First-principles data

| Formula | Symmetry | System | Theory | Remark | Result | experiment |
|---|---|---|---|---|---|---|
| FeMn$_{3}$ | I4/mmm | (100) face, film thickness 3.5 Å | PBEsol+DMFT | - | maximum dynamically screened moment of a d shell in the paramagnetic state 3.818 Bohr magnetons; largest instantaneous d-electron local moment 3.914 Bohr magnetons | - |
| TaLaBa$_{2}$O$_{6}$ | R$\bar{3}$ | antimony on the tantalum site (Sb$_\text{Ta}$), substituted fraction x = 1/4 | BLYP | doubtful: it includes the strain energy of another functional's geometry | substitution energy E$_{sub}$ 5.70 eV | - |
| As2PS6 | P-31m | - | r2SCAN+rVV10 | - | N(E) within ~0.4 eV of E$_{F}$ 0.274 states/eV per atom | - |
| ordered Hf$_{0.5}$Zr$_{0.5}$NbSn | I4mm | - | HSE06 | - | N(E) within ~0.4 eV of E$_{F}$ 0.434 states/eV per atom | - |
| ZrNi4Cu | F-43m | neutral Ni vacancy, 24-atom cell | r²SCAN | - | average outward displacement of the defect's nearest neighbors -0.042 Å; maximum displacement of a host atom from its unrelaxed position 0.051 Å | - |
| Gd2Au2Sn | P4/mbm | - | PBEsol | - | V/N 23.3 Å^3/atom | - |
| PtSn$_{4}$S$_{8}$Se$_{2}$ | P3m1 | antimony on the tin site (Sb$_\text{Sn}$) (site 2 of 4), 8.33% Sb substitution | r2SCAN+rVV10 | doubtful | total magnetic moment per cell 0.005 Bohr magnetons; maximum local spin moment 0.001 Bohr magnetons | - |
| γ-WO$_{3}$ | - | - | HSE06 | doubtful: it includes the strain energy of another functional's geometry | enthalpy of formation -2.12 eV per atom | formation enthalpy -200.8 kcal/mol (yellow, 298 K) |
| RuZr$_{4}$N$_{2}$ | Cmcm | sulfur on the nitrogen site (S$_\text{N}$), substituted fraction x = 1/8 | MS-B86bl | - | N(E) within ~0.4 eV of E$_{F}$ 0.485 states/eV per atom | - |
| BeCsF$_{3}$ | P2$_{1}$2$_{1}$2$_{1}$ | (001) face, film thickness 6.5 Å | LDA | doubtful: it includes the strain energy of another functional's geometry | surface energy 0.17 J/m² | - |
| AgCs$_{2}$Cl$_{7}$ | I4/mmm | (010) face, film thickness 15.1 Å | HISS | - | computed bandgap 2.20 eV | - |
| Zr3Au3Cu2 | P-62m | (10-10) surface, 11.9 Å film | r²SCAN | - | computed bandgap 0.00 eV | - |
| wurtz-stannite Cu$_{2}$MgSiS$_{4}$ | - | hafnium on the copper site (Hf$_\text{Cu}$), substituted fraction x = 1/8 | TM | doubtful | computed widest band gap in the vicinity of the Fermi level 0.869 eV | undoped Cu2MgSiS4 (Pmn21): band gap 3.2 eV (powder, UV/Vis/NIR diffuse reflectance) |
| AgCrTi$_{2}$ | P4/mmm | - | PET-OMat-S (machine-learned potential) | - | V/N 15.8 Å^3/atom | - |
| Zn$_{2}$HgSeTe$_{2}$ | P3m1 | neutral vacancy on the mercury sublattice (V$_\text{Hg}$) (next to 4 Te), 36-atom supercell, referenced to the pure elements | vdW-DF-cx | doubtful: it includes the strain energy of another functional's geometry | E$_{form}$ 1.21 eV | - |
| AlIn$_{3}$N$_{3}$As | Pm | tin on the indium site (Sn$_\text{In}$) (site 2 of 3), ε$_{biaxial}$ = +2.4%, strain plane (100) in the ordered-cell basis, Sn doping level 16.7% | LDA | - | computed E$_{gap}$ (HOMO-LUMO) 0.000 eV | - |
| Al$_{3}$RhHf$_{2}$ | R$\bar{3}$m | germanium on the aluminum site (Ge$_\text{Al}$), 16.7% Ge substitution | HSE03 | - | N(E) within ~0.4 eV of E$_{F}$ 0.561 states/eV per atom | - |
| Ga$_{2}$Mg$_{5}$ | C2/c | (001) face, film thickness 11.3 Å | HSE06 | - | E$_{vac}$ − E$_{F}$ 3.85 eV | - |
| SnZnO$_{3}$ | R32 | - | HSE06 | - | computed widest band gap in the vicinity of the Fermi level 3.106 eV; computed E$_{gap}$ (HOMO-LUMO) 3.106 eV | SnZnO3 (phase not stated): band gap 3.5 eV (1e+20 carriers per cm³) |
| MnAlSi | I4mm | - | PBEsol | without LO-TO splitting | highest optical phonon frequency at Γ 501 cm⁻¹ | - |
| TiLaSb$_{2}$ | P4/nmm | (100) face, film thickness 12.7 Å | HSEsol | doubtful: it includes the strain energy of another functional's geometry | surface energy 1.18 J/m² | - |
| Pd$_{3}$Ni$_{2}$Fe$_{3}$ | Cmmm | - | EAM (force field) | - | B$_{0}$ 158 GPa | - |
| In$_{5}$YLa$_{4}$ | P4/mmm | (110) face, film thickness 5.4 Å | r²SCAN | - | N(E) within ~0.2 eV of E$_{F}$ 0.850 states/eV per atom | - |
| AlZnMg$_{3}$ | C2/m | - | HSE06 | - | N(E) within ~0.2 eV of E$_{F}$ 0.279 states/eV per atom | - |